At the DFT-r2SCAN level, ZnCu2Zr (space group Fm-3m, No. 225) shows a volume of 14.6 Å³ per atom. As measured, it has a volume of 14.75 Å³/atom (diffraction). According to PET-OMat-S (machine-learned potential), FeCaBa2Se6 (space group C2/m, No. 12) has a volume of 28.7 Å³ per atom.